DFT results

Within r²SCAN, SnGePb₆ (Pmm2) is found to have an a-axis lattice constant of 4.743 angstrom, a b-axis length of 4.757 angstrom, a c-axis length of 13.66 angstrom, a mass density of 7.726 g cm⁻³, a mean nearest-neighbour distance of 2.893 angstrom and a shortest center-to-vertex distance in the Pb coordination polyhedron of 2.807 angstrom.
Within r²SCAN, anti-CdI2-type dititanium monoxide is found to have an a-axis lattice constant of 2.957 angstrom, a c-axis length of 4.820 angstrom, a mass density of 5.083 g cm⁻³, a mean nearest-neighbour distance of 2.145 angstrom, a shortest center-to-vertex distance in the Ti coordination polyhedron of 2.145 angstrom and a longest center-to-vertex distance in the Ti coordination polyhedron of 2.145 angstrom. Experiment gives Ti2O (P-3m1) a = 2.959, c = 4.845 Å (hexagonal) and a density of 5 g/cm³ (hexagonal, X-ray density).
Within HSE06, Mg₂Zn₃S₂Se₃ (Imm2) ((010) biaxial strain, ε = -1%) is found to have an a-axis lattice constant of 3.970 angstrom, a b-axis length of 4.052 angstrom, a c-axis length of 28.25 angstrom, a mass density of 3.988 g cm⁻³, a mean nearest-neighbour distance of 2.436 angstrom and a shortest center-to-vertex distance in the Mg coordination polyhedron of 2.446 angstrom.
Zr3NiLiCuAl3 (P-62c) (at 6 GPa) was studied in r²SCAN, where its a-axis lattice constant equals 6.443 angstrom, its c-axis length equals 7.905 angstrom, its mass density equals 5.653 g cm⁻³, its mean nearest-neighbour distance equals 2.537 angstrom, its shortest center-to-vertex distance in the Cu coordination polyhedron equals 2.488 angstrom and its longest center-to-vertex distance in the Cu coordination polyhedron equals 2.780 angstrom.
MgFeSn₂O₆ (R3) was studied in r²SCAN, where its a-axis lattice constant equals 5.296 angstrom, its c-axis length equals 14.15 angstrom, its mass density equals 5.996 g cm⁻³ and its mean nearest-neighbour distance equals 2.046 angstrom.
Mn₂Cl₂BrI (R3m) was studied in r²SCAN+rVV10, where its a-axis lattice constant equals 3.849 angstrom, its c-axis length equals 36.80 angstrom, its mass density equals 4.089 g cm⁻³, its mean nearest-neighbour distance equals 2.639 angstrom, its shortest center-to-vertex distance in the I coordination polyhedron equals 2.850 angstrom and its longest center-to-vertex distance in the I coordination polyhedron equals 2.850 angstrom.
Within HSE06, Zn₄SeTe₂S (Cm) (+1.6% [001] uniaxial strain) is found to have an a-axis lattice constant of 15.36 angstrom, a b-axis length of 4.119 angstrom, a c-axis length of 7.259 angstrom, a mass density of 5.151 g cm⁻³, a mean nearest-neighbour distance of 2.478 angstrom and a shortest center-to-vertex distance in the Zn coordination polyhedron of 2.376 angstrom.
ScInPbCl₆ (P312) (+0.5% [0001] uniaxial strain) was studied in HSE06, where its a-axis lattice constant equals 7.120 angstrom, its c-axis length equals 6.799 angstrom, its mass density equals 3.225 g cm⁻³, its mean nearest-neighbour distance equals 2.632 angstrom, its shortest center-to-vertex distance in the Sc coordination polyhedron equals 2.505 angstrom and its longest center-to-vertex distance in the Sc coordination polyhedron equals 2.505 angstrom.
Within r²SCAN+D3(BJ), Ti₂S₃Te (P3m1) is found to have an a-axis lattice constant of 3.482 angstrom, a c-axis length of 11.99 angstrom, a mass density of 4.211 g cm⁻³, a mean nearest-neighbour distance of 2.472 angstrom, a shortest center-to-vertex distance in the S coordination polyhedron of 2.374 angstrom and a longest center-to-vertex distance in the S coordination polyhedron of 2.440 angstrom.
Within HSE06, Sr2GaNbO6 (I4/m) is found to have an a-axis lattice constant of 5.559 angstrom, a c-axis length of 7.914 angstrom, a mass density of 5.891 g cm⁻³ and a mean nearest-neighbour distance of 2.107 angstrom. In experiments on it, a = 5.575 Å (X-ray powder diffraction).
tin(II) selenide (I4/m) ((001) biaxial strain, ε = +1.6%) was studied in HSE06, where its a-axis lattice constant equals 12.05 angstrom, its c-axis length equals 3.910 angstrom, its mass density equals 4.624 g cm⁻³, its mean nearest-neighbour distance equals 2.703 angstrom, its shortest center-to-vertex distance in the Se coordination polyhedron equals 2.703 angstrom and its longest center-to-vertex distance in the Se coordination polyhedron equals 3.320 angstrom. When unstrained SnSe (orthorhombic distorted rock salt, Pnma) is measured, the density is 6.18 g/cm³ (300 K).
C₁₅H₁₅N₃O₂ (P1̄) (under 3 GPa pressure) was studied in rVV10, where its a-axis lattice constant equals 7.893 angstrom, its b-axis length equals 7.978 angstrom, its c-axis length equals 10.35 angstrom, its mass density equals 1.618 g cm⁻³, its mean nearest-neighbour distance equals 1.147 angstrom and its shortest center-to-vertex distance in the H coordination polyhedron equals 1.036 angstrom. Measurements on C15H15N3O2 (P-1) find a = 8.252, b = 8.511, c = 11.23 Å (single crystal, 120 K, single-crystal X-ray diffraction, on the paper's own axes).